Calculated properties

Q: What does r2SCAN give for Mg4Se3Te (space group Cm) (-1% uniaxial strain along [010])?
A: The low-frequency dielectric constant is 7.

Task: estimate the PET-OMAD-S (machine-learned potential) result for Ge₂MgS₂Te (space group P3m1).
Answer: lowest zone-centre optic mode frequency (negative when imaginary) 49.94 cm^-1

Task: estimate the DD-r2SCANH result for GeTiO₃ (space group R3̄).
Answer: calculated smallest direct gap 2.742 eV

Q: What does AM05 give for Au (space group Fm-3m)?
A: The cell volume per atom is 17 Å3/atom.
Experiment gives Au (Fm-3m) a volume of 16.96 Å³/atom (diffraction).

Q: What does AM05 give for MgZn3Se3Te (space group P3m1) (remark: without LO-TO splitting)?
A: The highest phonon wavenumber at q = 0 (without LO–TO splitting) is 305 cm^-1.

Q: What does PBEsol give for delafossite CuInO2 (space group R-3m) (+0.5% uniaxial strain along [0001])?
A: The lowest zone-centre optic mode frequency (negative when imaginary) is 124.9 cm^-1, the Tr(κL)/3 at room temperature is 28.57 W m-1 K-1, the in-plane (⊥ c) lattice thermal conductivity at room temperature is 24.36 W m-1 K-1, the lattice thermal conductivity κL along c at room temperature is 37.00 W m-1 K-1 and the mean phonon thermal conductivity κph at room temperature, excluding phonon-isotope scattering is 29.20 W m-1 K-1.

Q: What does PBEsol give for ordered AlP₀.₈As₀.₂ (space group Imm2) (remark: doubtful)?
A: The conduction-band effective mass is 0.31 m_e.

Q: What does WC give for FeCu₄S₄ (space group I4̄2m) (under an applied pressure of 4.5 GPa)?
A: The D(E) averaged from about 0.2 eV below to about 0.2 eV above EF is 0.316 states/eV per atom, the spin polarization ratio near the Fermi energy is 90.29 % and the largest atomic spin magnetic moment is 2.893 Bohr magnetons.